Relaxed structures from a DFT study of Rh on C's site in Si2CN4 (Aea2)

They can include metastable forms and reference structures, such as a clean host or a free molecule. Learned potentials proposed many of the starting structures, and made any amorphous part.

A periodic cell (C23N96RhSi48, charge +1), relaxed in r2SCAN with forces of up to 0.12 eV/Å left:
168
Lattice="0 -13.9259 0 0 0 -14.5487 10.9346 -6.963 -7.2743" pbc="T T T"
N 10.783 -19.389 -21.125
N 10.232 -16.927 -21.086
Rh 10.477 -7.126 -20.897
N 8.885 -7.977 -19.609
Si 8.84 -9.773 -19.483
Si 7.603 -18.066 -19.373
Si 10.355 -16.715 -19.376
C 8.285 -6.921 -19.308
N 7.819 -5.854 -19.059
N 10.588 -15.097 -19.006
C 10.908 -13.939 -18.99
N 7.518 -10.494 -18.666
N 10.303 -10.176 -18.683
N 8.869 -17.183 -18.632
Si 8.704 -16.711 -16.968
Si 7.705 -11.018 -17.018
Si 10.454 -9.772 -17
Si 4.932 -9.746 -16.988
Si 5.973 -4.095 -16.959
C 8.202 -13.868 -16.867
N 8.102 -12.665 -16.914
N 8.303 -15.071 -16.787
N 10.817 -8.132 -16.824
C 5.439 -6.919 -16.754
N 5.274 -8.114 -16.722
N 5.612 -5.727 -16.736
N 6.185 -10.694 -16.259
N 7.492 -17.677 -16.216
N 10.225 -17.061 -16.224
N 3.425 -10.14 -16.236
N 8.936 -10.1 -16.242
N 4.764 -3.132 -16.212
Si 6.036 -11.09 -14.588
Si 3.29 -9.794 -14.56
Si 8.773 -9.762 -14.558
Si 2.297 -4.223 -14.565
Si 7.656 -18.056 -14.546
Si 4.928 -16.712 -14.534
Si 10.385 -16.721 -14.54
Si 0.523 -10.959 -14.515
N 5.681 -12.721 -14.373
N 2.893 -5.784 -14.372
N 10.752 -15.098 -14.269
C 5.488 -13.909 -14.335
N 2.877 -8.19 -14.258
N 8.406 -8.138 -14.29
C 2.877 -6.988 -14.345
C 8.214 -6.948 -14.321
N 8.024 -5.758 -14.296
N 0.056 -1.613 -14.306
N 5.297 -15.096 -14.239
N 6.141 -17.7 -13.801
N 8.875 -17.096 -13.792
N 2.055 -10.74 -13.802
N 7.545 -10.738 -13.828
N 4.802 -10.152 -13.822
N 10.284 -10.134 -13.816
N 0.735 -4.11 -13.799
N 3.404 -3.146 -13.795
Si 7.682 -11.125 -12.153
Si 8.719 -16.772 -12.109
Si 2.187 -11.093 -12.12
Si 4.944 -9.784 -12.146
Si 10.436 -9.812 -12.135
Si 0.604 -4.236 -12.078
Si 5.988 -4.152 -12.131
Si 3.289 -2.795 -12.115
C 8.186 -13.956 -11.884
C 2.714 -13.915 -11.873
N 8.014 -12.762 -11.897
N 2.489 -12.731 -11.868
N 5.305 -8.16 -11.875
C 5.441 -6.962 -11.904
N 5.568 -5.765 -11.872
N 2.915 -15.101 -11.822
N 8.357 -15.148 -11.807
N 10.821 -8.197 -11.828
N 0.278 -5.816 -11.618
N 7.51 -17.767 -11.374
N 10.235 -17.16 -11.372
N 0.678 -10.684 -11.38
N 6.167 -10.745 -11.405
N 3.429 -10.151 -11.389
N 8.913 -10.176 -11.397
N 2.096 -3.784 -11.366
N 4.806 -3.152 -11.375
Si 7.646 -18.166 -9.704
Si 10.369 -16.827 -9.698
Si 4.975 -16.729 -9.7
Si 0.509 -11.064 -9.704
Si 5.973 -11.098 -9.734
Si 8.766 -9.868 -9.715
Si 3.254 -9.761 -9.721
Si 2.257 -4.126 -9.685
C 0.006 -13.895 -9.529
C 5.48 -13.917 -9.478
N 0.117 -12.695 -9.471
N 5.56 -12.713 -9.472
N 2.86 -8.136 -9.496
C 2.763 -6.935 -9.469
N 7.954 -5.89 -9.464
N 10.679 -15.206 -9.368
N 5.4 -15.118 -9.421
N 8.578 -8.221 -9.363
C 8.259 -7.057 -9.449
N 2.668 -5.735 -9.383
N 7.487 -10.759 -8.976
N 2.029 -10.718 -8.963
N 10.241 -10.432 -8.992
N 4.77 -10.114 -8.97
N 0.728 -3.767 -8.962
N 3.453 -3.125 -8.956
N 6.153 -17.746 -8.942
N 8.879 -17.231 -8.935
Si 8.677 -16.774 -7.291
Si 7.611 -11.166 -7.315
Si 2.189 -11.076 -7.287
Si 10.44 -10.197 -7.331
Si 4.915 -9.758 -7.294
Si 0.572 -4.133 -7.288
Si 5.973 -4.145 -7.262
Si 3.292 -2.768 -7.285
N 8.127 -15.199 -7.087
C 8.036 -13.999 -7.114
N 7.921 -12.802 -7.087
N 2.895 -15.08 -7.016
C 2.734 -13.887 -7.046
N 2.571 -12.694 -7.014
N 5.315 -8.141 -7.013
C 0.016 -6.947 -7.034
C 5.414 -6.94 -7.022
N 0.216 -5.758 -7.014
N 5.516 -5.741 -6.959
N 8.921 -10.32 -6.556
N 2.088 -3.76 -6.55
N 7.521 -17.804 -6.51
N 0.674 -10.734 -6.531
N 6.144 -10.716 -6.544
N 3.404 -10.106 -6.537
N 4.81 -3.104 -6.523
Si 0.531 -11.135 -4.862
Si 6.022 -11.012 -4.857
Si 3.239 -9.763 -4.857
Si 2.259 -4.132 -4.884
Si 4.925 -16.65 -4.847
N 5.266 -15.012 -4.581
C 5.535 -13.836 -4.589
N 0.192 -12.769 -4.607
N 2.827 -8.146 -4.585
C 2.771 -6.942 -4.635
N 2.722 -5.736 -4.622
C 0.036 -0.039 -4.612
N 5.819 -12.662 -4.537
N 6.125 -17.637 -4.085
N 2.041 -10.758 -4.1
N 4.766 -10.1 -4.116
N 0.723 -3.845 -4.145
N 3.416 -3.113 -4.106
Si 0.611 -4.285 -2.497
Si 2.207 -11.118 -2.424
Si 3.247 -2.802 -2.42
N 0.411 -5.937 -2.278
C 2.706 -13.93 -2.161
C 0.07 -7.09 -2.218
N 2.82 -15.127 -2.12
N 2.587 -12.731 -2.13
N 0.682 -10.79 -1.658
N 2.062 -3.82 -1.68

A periodic cell (C23N96RhSi48, charge -3, atomic moments summing to 1.8 μB), relaxed in r2SCAN with forces of up to 0.11 eV/Å left:
168
Lattice="0 -13.9259 0 0 0 -14.5487 10.9346 -6.963 -7.2743" pbc="T T T"
N 10.258 -17.179 -21.092
N 10.03 -8.713 -20.789
Si 8.976 -9.643 -19.65
Si 7.638 -18.132 -19.396
Si 10.422 -16.855 -19.423
N 10.769 -15.23 -19.108
N 7.855 -5.83 -19.091
C 8.11 -7.018 -19.032
N 8.286 -8.199 -18.877
N 8.89 -17.186 -18.666
N 7.542 -10.658 -18.702
N 10.266 -10.328 -18.615
Si 7.684 -11.036 -17.066
Si 8.737 -16.731 -17.015
Si 10.416 -9.84 -17.011
Si 4.93 -9.723 -16.99
Si 5.98 -4.075 -16.974
N 8.388 -15.088 -16.802
C 8.199 -13.89 -16.818
N 8.006 -12.701 -16.772
N 10.803 -8.202 -16.759
N 5.235 -8.08 -16.706
C 5.423 -6.89 -16.736
N 5.596 -5.697 -16.701
N 6.174 -10.663 -16.251
N 7.495 -17.652 -16.224
N 10.241 -17.122 -16.247
N 8.912 -10.151 -16.217
N 3.418 -10.108 -16.244
N 4.77 -3.104 -16.221
Si 7.637 -18.022 -14.552
Si 10.382 -16.737 -14.58
Si 6.005 -11.033 -14.58
Si 3.224 -9.785 -14.556
Si 8.75 -9.752 -14.569
Si 2.249 -4.165 -14.553
Si 4.897 -16.672 -14.537
Si 0.538 -11.27 -14.545
C 2.829 -6.955 -14.38
N 2.853 -5.75 -14.419
N 10.749 -15.1 -14.336
N 5.275 -15.045 -14.271
C 5.45 -13.853 -14.328
C 10.929 -13.909 -14.309
N 0.149 -12.851 -14.293
N 5.653 -12.666 -14.343
N 2.825 -8.159 -14.293
N 8.411 -8.108 -14.314
C 8.196 -6.922 -14.334
N 7.98 -5.734 -14.292
N 6.134 -17.633 -13.801
N 8.874 -17.078 -13.802
N 2.053 -10.765 -13.814
N 7.514 -10.681 -13.804
N 4.778 -10.073 -13.833
N 10.25 -10.119 -13.78
N 0.725 -4.015 -13.81
N 3.404 -3.135 -13.798
Rh 0.615 -14.278 -13.235
C 2.247 -13.837 -12.257
Si 4.891 -9.704 -12.155
Si 8.709 -16.714 -12.124
Si 2.259 -11.225 -12.148
Si 7.645 -11.044 -12.129
Si 10.391 -9.764 -12.1
Si 0.584 -4.264 -12.101
Si 5.921 -4.032 -12.122
Si 3.138 -2.667 -12.128
C 10.922 -20.863 -11.885
N 2.441 -15.112 -11.942
N 8.351 -15.075 -11.884
C 8.158 -13.884 -11.911
N 7.967 -12.693 -11.888
N 5.246 -8.055 -11.915
C 5.376 -6.855 -11.908
N 2.849 -12.762 -11.816
N 10.747 -8.129 -11.846
C 0.08 -7.088 -11.844
N 0.342 -5.914 -11.777
N 5.502 -5.655 -11.845
N 7.469 -17.664 -11.384
N 10.221 -17.09 -11.374
N 4.737 -16.931 -11.394
N 0.709 -10.838 -11.389
N 6.141 -10.63 -11.405
N 3.393 -10.087 -11.404
N 2.101 -3.856 -11.367
N 8.888 -10.137 -11.346
Si 5.943 -11.062 -9.757
Si 7.627 -18.078 -9.715
Si 10.388 -16.775 -9.678
Si 4.908 -16.657 -9.706
Si 0.527 -11.164 -9.723
Si 3.222 -9.772 -9.732
Si 2.223 -4.142 -9.69
N 5.464 -12.672 -9.626
Si 8.709 -9.817 -9.644
C 5.365 -13.861 -9.511
C 10.922 -13.939 -9.47
C 8.126 -6.996 -9.47
N 7.921 -5.805 -9.507
C 0.011 -0.043 -9.475
N 10.711 -15.126 -9.438
N 0.14 -12.769 -9.357
N 2.811 -8.155 -9.427
N 8.291 -8.189 -9.414
C 2.723 -6.951 -9.418
N 5.293 -15.056 -9.327
N 2.636 -5.751 -9.329
N 6.123 -17.666 -8.967
N 8.872 -17.16 -8.951
N 2.03 -10.756 -8.956
N 7.464 -10.821 -8.977
N 4.75 -10.087 -8.976
N 10.234 -10.171 -8.913
N 0.707 -3.802 -8.922
N 3.412 -3.14 -8.938
Si 8.748 -16.839 -7.258
N 7.373 -13.057 -7.318
Si 7.519 -11.354 -7.317
Si 2.183 -11.079 -7.281
Si 4.91 -9.759 -7.295
Si 0.539 -4.127 -7.253
Si 5.962 -4.119 -7.291
Si 3.259 -2.781 -7.269
C 7.9 -14.13 -7.155
Si 10.276 -10.071 -7.162
C 5.395 -6.93 -7.065
N 5.489 -5.728 -7.066
N 8.397 -15.212 -6.955
N 2.855 -15.089 -6.996
C 2.711 -13.892 -7.017
N 2.561 -12.697 -6.963
N 5.278 -8.129 -7.009
N 0.174 -5.756 -6.941
N 6.086 -10.746 -6.551
N 7.486 -17.777 -6.533
N 8.861 -10.827 -6.493
N 0.664 -10.722 -6.534
N 3.384 -10.087 -6.544
N 2.052 -3.757 -6.503
N 4.778 -3.119 -6.521
Si 0.516 -11.073 -4.856
Si 3.253 -9.741 -4.865
Si 4.936 -16.666 -4.847
Si 6.045 -11.014 -4.847
Si 2.206 -4.094 -4.825
N 5.287 -15.037 -4.606
C 5.447 -13.836 -4.609
N 0.162 -12.707 -4.602
N 5.597 -12.645 -4.553
N 2.845 -8.111 -4.626
C 2.725 -6.913 -4.613
N 2.602 -5.714 -4.541
N 6.143 -17.64 -4.098
N 2.029 -10.699 -4.117
N 4.77 -10.064 -4.122
N 0.685 -3.755 -4.079
N 3.416 -3.108 -4.097
Si 2.196 -11.074 -2.437
Si 0.53 -4.137 -2.399
Si 3.247 -2.774 -2.413
C 2.725 -13.891 -2.208
N 2.625 -12.694 -2.248
N 0.195 -5.787 -2.185
N 2.85 -15.089 -2.142
N 0.688 -10.758 -1.687
N 2.054 -3.778 -1.683

A periodic cell (C23N96RhSi48, charge -2, atomic moments summing to 0.9 μB), relaxed in r2SCAN with forces of up to 0.11 eV/Å left:
168
Lattice="0 -13.9259 0 0 0 -14.5487 10.9346 -6.963 -7.2743" pbc="T T T"
N 10.664 -19.478 -21.557
N 10.257 -16.876 -21.091
Rh 10.1 -6.989 -20.686
C 8.556 -6.878 -19.47
Si 7.656 -18.236 -19.388
Si 10.348 -16.727 -19.388
Si 8.783 -9.77 -19.438
N 8.569 -8.158 -19.215
N 7.796 -5.93 -19.026
N 10.585 -15.115 -18.932
N 8.861 -17.198 -18.655
N 7.518 -10.727 -18.662
N 10.242 -10.323 -18.642
Si 8.702 -16.791 -17
Si 7.685 -11.117 -17.005
Si 4.951 -9.782 -16.983
Si 10.418 -9.834 -17.017
Si 5.978 -4.16 -16.982
C 8.178 -13.959 -16.777
N 8.041 -12.759 -16.756
N 10.801 -8.196 -16.796
N 8.31 -15.159 -16.734
N 5.33 -8.161 -16.712
C 5.45 -6.961 -16.729
N 5.541 -5.761 -16.657
N 7.491 -17.741 -16.218
N 10.219 -17.142 -16.233
N 6.169 -10.759 -16.235
N 8.912 -10.179 -16.227
N 3.435 -10.149 -16.238
N 4.782 -3.152 -16.227
Si 10.38 -16.756 -14.57
Si 6.012 -11.106 -14.559
Si 3.251 -9.805 -14.561
Si 8.754 -9.793 -14.566
Si 2.243 -4.203 -14.558
Si 7.65 -18.082 -14.55
Si 4.925 -16.742 -14.548
Si 0.449 -11.06 -14.542
C 2.865 -6.978 -14.366
N 2.875 -5.773 -14.398
N 5.332 -15.122 -14.274
N 10.752 -15.122 -14.327
C 5.489 -13.928 -14.31
N 5.66 -12.734 -14.283
N 2.881 -8.182 -14.279
N 8.398 -8.159 -14.315
C 8.214 -6.969 -14.322
N 8.034 -5.778 -14.259
N 6.141 -17.717 -13.796
N 8.871 -17.109 -13.808
N 2.024 -10.755 -13.824
N 7.521 -10.729 -13.799
N 4.777 -10.158 -13.813
N 10.261 -10.151 -13.797
N 0.696 -4.109 -13.836
N 3.408 -3.156 -13.801
N 0.177 -1.527 -13.797
Si 2.166 -11.105 -12.152
Si 8.723 -16.737 -12.134
Si 7.676 -11.083 -12.119
Si 4.921 -9.785 -12.141
Si 10.406 -9.775 -12.121
Si 0.583 -4.239 -12.125
Si 5.998 -4.139 -12.118
Si 3.269 -2.784 -12.128
C 10.924 -20.873 -11.898
N 8.345 -15.107 -11.891
C 2.75 -13.905 -11.876
C 8.19 -13.912 -11.903
N 2.544 -12.718 -11.856
N 8.034 -12.717 -11.861
N 5.28 -8.151 -11.891
N 10.766 -8.141 -11.883
C 5.459 -6.959 -11.898
N 3.008 -15.079 -11.806
N 5.638 -5.769 -11.847
C 0.035 -7.012 -11.722
N 0.431 -5.875 -11.694
N 7.513 -17.699 -11.376
N 10.235 -17.087 -11.383
N 0.675 -10.71 -11.386
N 6.153 -10.728 -11.386
N 3.407 -10.142 -11.396
N 8.9 -10.134 -11.36
N 2.068 -3.748 -11.369
N 4.786 -3.176 -11.375
Si 7.679 -18.072 -9.697
Si 4.952 -16.737 -9.702
Si 10.389 -16.721 -9.7
Si 0.512 -11.128 -9.728
Si 5.996 -11.09 -9.711
Si 3.245 -9.782 -9.721
Si 8.755 -9.779 -9.665
Si 2.229 -4.127 -9.702
N 10.71 -15.081 -9.477
C 5.46 -13.913 -9.484
C 10.905 -13.893 -9.491
N 0.173 -12.765 -9.477
N 5.586 -12.714 -9.478
N 2.867 -8.152 -9.457
C 8.195 -6.967 -9.466
C 2.755 -6.95 -9.476
N 8.027 -5.775 -9.479
C 0.01 -0.035 -9.544
N 5.331 -15.111 -9.433
N 8.329 -8.164 -9.434
N 2.647 -5.75 -9.432
N 6.164 -17.704 -8.951
N 7.509 -10.753 -8.96
N 2.026 -10.746 -8.964
N 4.765 -10.131 -8.965
N 8.886 -17.104 -8.947
N 10.263 -10.128 -8.921
N 0.715 -3.793 -8.941
N 3.439 -3.153 -8.943
Si 8.697 -16.758 -7.258
Si 2.183 -11.1 -7.289
Si 7.657 -11.14 -7.284
Si 4.927 -9.779 -7.284
Si 6.008 -4.158 -7.275
Si 0.555 -4.146 -7.271
Si 3.287 -2.811 -7.266
Si 10.477 -9.861 -7.185
C 8.029 -13.989 -7.082
N 7.909 -12.793 -7.085
C 0.001 -6.968 -7.058
C 5.42 -6.961 -7.058
N 5.521 -5.761 -7.07
N 8.107 -15.19 -7.028
N 2.895 -15.113 -6.998
C 2.727 -13.92 -7.038
N 2.555 -12.727 -7.018
N 5.285 -8.158 -7.006
N 0.184 -5.777 -7.005
N 7.527 -17.8 -6.526
N 0.673 -10.738 -6.532
N 6.138 -10.747 -6.54
N 8.91 -10.287 -6.533
N 3.407 -10.142 -6.537
N 2.067 -3.781 -6.517
N 4.805 -3.159 -6.525
Si 0.521 -11.089 -4.853
Si 6.013 -11.087 -4.858
Si 3.26 -9.78 -4.857
Si 4.959 -16.74 -4.843
Si 2.213 -4.129 -4.837
N 5.3 -15.105 -4.579
C 5.471 -13.912 -4.614
N 0.145 -12.715 -4.595
N 5.635 -12.718 -4.588
N 2.886 -8.151 -4.6
C 2.734 -6.955 -4.615
N 2.573 -5.761 -4.574
N 6.148 -17.718 -4.098
N 2.041 -10.745 -4.11
N 4.774 -10.138 -4.111
N 0.7 -3.754 -4.094
N 3.432 -3.163 -4.101
Si 2.182 -11.088 -2.421
Si 0.536 -4.111 -2.408
Si 3.264 -2.798 -2.423
N 2.89 -15.1 -2.178
C 2.706 -13.909 -2.188
N 2.543 -12.715 -2.162
N 0.163 -5.742 -2.187
N 0.696 -10.669 -1.679
N 2.065 -3.786 -1.678

A periodic cell (C23N96RhSi48, atomic moments summing to 0.9 μB), relaxed in r2SCAN:
168
Lattice="0 -13.9259 0 0 0 -14.5487 10.9346 -6.963 -7.2743" pbc="T T T"
N 10.892 -19.527 -21.417
N 10.239 -16.955 -21.093
Rh 10.422 -7.1 -20.684
Si 8.813 -9.826 -19.453
Si 7.611 -18.104 -19.389
Si 10.361 -16.752 -19.394
N 8.79 -8.073 -19.403
C 8.249 -6.975 -19.239
N 7.819 -5.87 -19.066
N 10.598 -15.135 -18.995
N 7.504 -10.605 -18.658
N 10.273 -10.261 -18.661
N 8.871 -17.214 -18.647
Si 8.708 -16.761 -16.988
Si 7.685 -11.08 -17.002
Si 4.943 -9.769 -16.986
Si 10.436 -9.819 -17.002
Si 5.966 -4.121 -16.961
N 8.323 -15.122 -16.791
C 8.192 -13.923 -16.834
N 8.058 -12.722 -16.837
N 10.793 -8.176 -16.813
N 5.338 -8.145 -16.732
C 5.455 -6.944 -16.747
N 5.584 -5.747 -16.709
N 7.488 -17.706 -16.222
N 10.224 -17.114 -16.237
N 6.171 -10.737 -16.243
N 3.429 -10.123 -16.239
N 8.918 -10.148 -16.239
N 4.764 -3.141 -16.218
Si 10.386 -16.742 -14.564
Si 6.017 -11.096 -14.564
Si 3.272 -9.783 -14.559
Si 8.757 -9.775 -14.565
Si 2.256 -4.197 -14.558
Si 7.649 -18.066 -14.549
Si 4.92 -16.723 -14.539
Si 0.503 -11.023 -14.544
C 2.864 -6.966 -14.356
N 2.867 -5.762 -14.382
N 5.316 -15.106 -14.263
N 10.761 -15.115 -14.315
C 5.48 -13.913 -14.313
N 5.655 -12.721 -14.302
N 2.883 -8.168 -14.273
N 8.39 -8.147 -14.316
C 8.209 -6.955 -14.328
N 8.031 -5.764 -14.286
N 0.287 -1.584 -14.02
N 6.136 -17.707 -13.802
N 8.874 -17.099 -13.808
N 2.043 -10.733 -13.817
N 7.531 -10.732 -13.814
N 4.789 -10.141 -13.817
N 10.265 -10.136 -13.806
N 0.692 -4.107 -13.818
N 3.399 -3.143 -13.795
Si 8.719 -16.74 -12.131
Si 2.188 -11.102 -12.145
Si 7.675 -11.094 -12.135
Si 4.93 -9.774 -12.14
Si 10.414 -9.778 -12.128
Si 0.591 -4.262 -12.105
Si 5.991 -4.14 -12.126
Si 3.266 -2.791 -12.118
N 8.351 -15.114 -11.866
C 2.748 -13.91 -11.87
C 8.193 -13.919 -11.897
N 2.577 -12.717 -11.869
N 8.037 -12.724 -11.87
N 10.785 -8.153 -11.862
N 5.292 -8.149 -11.873
C 5.457 -6.955 -11.893
N 5.62 -5.762 -11.852
N 2.938 -15.097 -11.792
C 0.004 -7.019 -11.729
N 0.341 -5.865 -11.65
N 7.509 -17.713 -11.38
N 10.233 -17.102 -11.383
N 0.678 -10.729 -11.392
N 6.155 -10.735 -11.395
N 3.414 -10.135 -11.396
N 8.898 -10.135 -11.379
N 2.074 -3.783 -11.372
N 4.787 -3.163 -11.378
Si 7.662 -18.099 -9.708
Si 10.38 -16.754 -9.704
Si 4.953 -16.733 -9.704
Si 0.516 -11.108 -9.72
Si 5.985 -11.098 -9.724
Si 3.25 -9.778 -9.721
Si 8.747 -9.804 -9.692
Si 2.237 -4.14 -9.697
C 5.472 -13.918 -9.477
N 0.142 -12.743 -9.483
N 5.598 -12.719 -9.465
C 2.758 -6.953 -9.459
C 8.218 -6.99 -9.455
N 8.014 -5.804 -9.468
C 0.007 -0.016 -9.536
N 5.348 -15.115 -9.426
N 10.697 -15.125 -9.42
N 2.873 -8.154 -9.444
N 8.414 -8.179 -9.389
N 2.649 -5.754 -9.41
N 6.155 -17.721 -8.951
N 7.502 -10.759 -8.97
N 2.029 -10.745 -8.967
N 10.255 -10.218 -8.961
N 4.768 -10.13 -8.968
N 3.437 -3.15 -8.952
N 8.879 -17.143 -8.948
N 0.717 -3.792 -8.949
Si 8.694 -16.758 -7.279
Si 2.186 -11.097 -7.29
Si 7.643 -11.147 -7.303
Si 10.465 -9.984 -7.272
Si 4.922 -9.777 -7.294
Si 5.985 -4.154 -7.278
Si 0.554 -4.143 -7.275
Si 3.28 -2.797 -7.28
C 8.066 -13.981 -7.073
N 7.961 -12.782 -7.059
C 0.003 -6.959 -7.051
N 8.145 -15.183 -7.028
N 2.895 -15.104 -7.001
C 2.729 -13.911 -7.038
N 2.562 -12.718 -7.014
N 5.306 -8.158 -7.006
C 5.426 -6.959 -7.043
N 0.177 -5.767 -7.004
N 5.544 -5.76 -7.011
N 8.911 -10.258 -6.553
N 7.521 -17.795 -6.522
N 0.674 -10.738 -6.535
N 6.145 -10.74 -6.543
N 3.407 -10.131 -6.539
N 2.069 -3.776 -6.532
N 4.797 -3.146 -6.526
Si 4.931 -16.701 -4.85
Si 0.524 -11.098 -4.857
Si 6.006 -11.061 -4.862
Si 3.252 -9.768 -4.862
Si 2.224 -4.124 -4.856
N 5.304 -15.075 -4.584
C 0.007 -13.921 -4.616
C 5.507 -13.887 -4.604
N 0.165 -12.726 -4.589
N 5.72 -12.699 -4.563
N 2.885 -8.14 -4.599
C 2.751 -6.941 -4.622
N 2.622 -5.743 -4.584
N 6.127 -17.685 -4.09
N 2.037 -10.732 -4.107
N 4.768 -10.127 -4.114
N 0.702 -3.786 -4.117
N 3.418 -3.134 -4.101
Si 2.198 -11.088 -2.427
Si 0.561 -4.171 -2.449
Si 3.248 -2.789 -2.419
N 2.859 -15.1 -2.157
C 2.711 -13.904 -2.18
N 2.576 -12.707 -2.154
C 0 -6.983 -2.209
N 0.236 -5.804 -2.211
N 0.69 -10.713 -1.682
N 2.054 -3.788 -1.676

A periodic cell (C23N96RhSi48, charge -4, atomic moments summing to 0.8 μB), relaxed in r2SCAN with forces of up to 0.11 eV/Å left:
168
Lattice="0 -13.9259 0 0 0 -14.5487 10.9346 -6.963 -7.2743" pbc="T T T"
N 10.779 -8.011 -21.463
N 10.216 -17.038 -21.094
Rh 10.539 -6.932 -19.803
Si 8.8 -9.739 -19.452
Si 7.663 -18.21 -19.38
Si 10.353 -16.711 -19.398
C 8.663 -6.823 -19.27
N 10.418 -15.021 -19.176
C 10.909 -13.921 -19.212
N 8.664 -8.117 -19.168
N 7.758 -5.92 -19.1
N 7.512 -10.67 -18.68
N 10.217 -10.351 -18.664
N 8.86 -17.177 -18.645
C 10.877 -20.817 -17.634
Si 10.453 -9.652 -17.09
Si 8.728 -16.759 -16.99
Si 7.73 -11.055 -17.023
Si 4.972 -9.769 -17.01
N 10.845 -8.066 -17.034
Si 5.995 -4.137 -16.975
N 8.332 -15.112 -16.753
C 8.214 -13.91 -16.798
N 8.091 -12.707 -16.783
N 5.401 -8.145 -16.822
C 5.5 -6.945 -16.776
N 5.578 -5.746 -16.651
N 6.191 -10.74 -16.26
N 3.448 -10.068 -16.255
N 8.935 -10.091 -16.256
N 7.495 -17.686 -16.204
N 10.223 -17.112 -16.209
N 4.781 -3.155 -16.222
Si 10.399 -16.747 -14.557
Si 6.045 -11.072 -14.578
Si 8.778 -9.754 -14.591
Si 3.355 -9.654 -14.571
Si 7.675 -18.056 -14.541
Si 4.952 -16.713 -14.548
Si 2.203 -4.049 -14.542
Si 0.595 -11.123 -14.381
N 3.266 -7.969 -14.442
C 2.96 -6.809 -14.379
N 5.421 -15.106 -14.313
N 10.774 -15.107 -14.286
C 5.55 -13.906 -14.343
N 5.705 -12.713 -14.319
N 8.392 -8.137 -14.262
C 8.232 -6.944 -14.308
N 8.057 -5.751 -14.265
N 2.705 -5.637 -14.274
N 6.152 -17.715 -13.796
N 8.887 -17.083 -13.772
N 7.564 -10.733 -13.828
N 2.091 -10.434 -13.831
N 4.842 -10.121 -13.829
N 10.271 -10.129 -13.8
N 0.681 -3.797 -13.838
N 3.428 -3.062 -13.805
N 0.756 -12.371 -13.253
Si 1.962 -11.317 -12.309
Si 0.563 -4.176 -12.173
Si 8.748 -16.75 -12.09
Si 7.677 -11.092 -12.148
Si 4.882 -9.828 -12.127
Si 10.417 -9.799 -12.122
Si 6.003 -4.171 -12.123
Si 3.283 -2.755 -12.113
C 8.226 -13.924 -11.889
N 8.063 -12.731 -11.91
N 5.347 -8.193 -11.869
N 10.802 -8.173 -11.854
C 5.503 -7.002 -11.898
N 0.46 -5.854 -11.924
N 5.676 -5.803 -11.868
N 3.066 -15.068 -11.751
N 8.393 -15.118 -11.81
C 2.916 -13.866 -11.744
N 2.869 -12.664 -11.653
N 7.519 -17.718 -11.369
N 6.161 -10.767 -11.401
N 3.39 -10.162 -11.43
N 8.902 -10.152 -11.381
N 2.062 -3.731 -11.396
N 4.795 -3.208 -11.374
N 10.254 -17.123 -11.329
N 0.736 -10.474 -11.333
Si 0.498 -11.141 -9.774
Si 3.213 -9.816 -9.79
Si 7.676 -18.082 -9.69
Si 4.949 -16.757 -9.706
N 0.126 -12.738 -9.694
Si 5.988 -11.104 -9.722
Si 8.748 -9.789 -9.693
Si 2.196 -4.123 -9.728
Si 10.429 -16.804 -9.629
C 5.491 -13.937 -9.477
N 2.886 -8.153 -9.472
N 8.289 -8.171 -9.512
C 2.724 -6.959 -9.501
C 8.189 -6.974 -9.484
N 2.57 -5.757 -9.458
N 10.852 -15.164 -9.391
N 5.355 -15.136 -9.445
N 5.648 -12.744 -9.444
N 8.061 -5.775 -9.43
N 6.16 -17.725 -8.95
N 7.51 -10.759 -8.974
N 2.012 -10.741 -8.951
N 4.748 -10.158 -8.979
N 10.258 -10.105 -8.95
N 0.705 -3.714 -8.972
N 3.44 -3.187 -8.955
N 8.879 -17.105 -8.943
Si 8.697 -16.769 -7.255
Si 2.168 -11.113 -7.306
Si 7.683 -11.106 -7.289
Si 4.906 -9.81 -7.305
Si 5.991 -4.172 -7.274
Si 0.539 -4.111 -7.323
Si 3.269 -2.821 -7.286
Si 10.431 -9.574 -7.235
N 8.182 -15.165 -7.06
C 8.091 -13.962 -7.078
N 7.972 -12.764 -7.051
C 5.405 -6.982 -7.069
C 0.001 -6.948 -7.071
N 0.16 -5.752 -7.064
N 5.512 -5.781 -7.08
N 2.895 -15.122 -7.018
C 2.712 -13.93 -7.048
N 2.55 -12.737 -6.99
N 5.266 -8.178 -7.017
N 6.138 -10.761 -6.558
N 8.891 -10.181 -6.561
N 7.5 -17.779 -6.521
N 0.68 -10.732 -6.496
N 3.399 -10.168 -6.526
N 2.052 -3.792 -6.532
N 4.785 -3.174 -6.531
Si 4.949 -16.744 -4.854
Si 6.027 -11.081 -4.873
Si 3.255 -9.811 -4.85
Si 2.204 -4.146 -4.854
Si 0.536 -11.111 -4.825
N 5.29 -15.104 -4.605
C 5.482 -13.912 -4.632
N 0.176 -12.745 -4.58
N 5.67 -12.722 -4.599
N 2.882 -8.17 -4.609
C 2.74 -6.974 -4.633
N 2.594 -5.776 -4.599
C 0.02 -0.015 -4.608
N 6.143 -17.706 -4.096
N 2.039 -10.752 -4.056
N 4.776 -10.153 -4.125
N 0.69 -3.816 -4.096
N 3.42 -3.17 -4.111
Si 2.215 -11.1 -2.359
Si 0.52 -4.13 -2.394
Si 3.269 -2.804 -2.433
N 2.917 -15.099 -2.198
C 2.793 -13.902 -2.178
C 0.046 -6.996 -2.162
N 0.185 -5.795 -2.163
N 2.715 -12.7 -2.134
N 2.053 -3.76 -1.689
N 0.666 -10.876 -1.612
